{"compound": "CuInS2", "space_group": "Pna21", "system": "(010) surface, 15.5 Å film", "method": "HSE06", "calculated direct gap Eg,dir [eV]": 1.666, "expt.": "bulk CuInS2 (chalcopyrite, I-42d): band gap 1.5 eV (298 K)"}
{"compound": "perite BiPbO2Cl (110)", "system": "slab thickness = 10.2 Å", "method": "PBEsol", "calculated E_gap [eV]": 2.16, "expt.": "BiPbO2Cl (Cmcm): optical gap 2.45 eV (at an unstated temperature, by diffuse reflectance, on a powder)"}